Simulation summary

Ba2ScAuO4 (P4/mmm); LDA; cell volume per atom: 17 Å^3/atom
TiO2(B) (C2/m), +0.5% [010] uniaxial strain; r2SCAN; cell volume per atom: 12 Å^3/atom [experiment: unstrained TiO2 (P42/mnm): volume = 10.38 Å³/atom (diffraction)]